Crystal & Symmetry & Case & experiment & Method & Result \\
\hline
tetragonal LiF & P4$_{2}$/mnm, No. 136 & - & LiF (Fm-3m): static permittivity 8.5 (4.2 K) & r²SCAN & static dielectric constant 4.0 \\
triclinic KCl$_{3}$·2H$_{2}$O & P$\bar{1}$, No. 2 & - & - & HSE06 & calculated band gap 3.43 eV \\
hexagonal BaZrSe$_{3}$ & P6$_{3}$/mmc, No. 194 & - & - & r²SCAN & magnetic moment 0.00 μB per atom \\
tetragonal ScZrCo$_{4}$Si$_{4}$ & P4/mmm, No. 123 & - & - & r²SCAN & formation energy -0.73 eV per atom \\
BaGaHfN3 & Cmcm & - & - & r²SCAN & density 7.78 g/cm³; energy above competing phases 158 meV/atom; cohesive energy 5.38 eV/atom \\
trigonal HfZrAsBr$_{2}$ & P3m1, No. 156 & - & - & r2SCAN+rVV10, from the optical spectrum & plasma energy of the free electrons 3.86 eV \\
rhombohedral Cs$_{2}$MoAs$_{2}$ & R$\bar{3}$, No. 148 & - & - & r2SCAN, from the optical spectrum & plasma energy of the free electrons 1.43 eV \\
tetragonal ZnF$_{3}$ & I4/mcm, No. 140 & - & - & GGA-PBEsol & magnetic moment 0.00 μB per atom \\
trigonal HgNbO$_{3}$ & P$\bar{3}$1m, No. 162 & - & - & r2SCAN, of the electrons alone & birefringence 0.192; refractive index 2.231 \\
orthorhombic Pb$_{2}$GaNbO$_{6}$ & Cmc2$_{1}$, No. 36 & without spin polarization & - & r²SCAN & volume 12.7 Å³ per atom \\
cubic Tc$_{3}$Ru & Pm$\bar{3}$m, No. 221 & - & - & r²SCAN & magnetic moment 0.00 μB per atom \\
AgPbSF & P4/nmm & - & - & HSE06 & calculated least direct gap 2.64 eV \\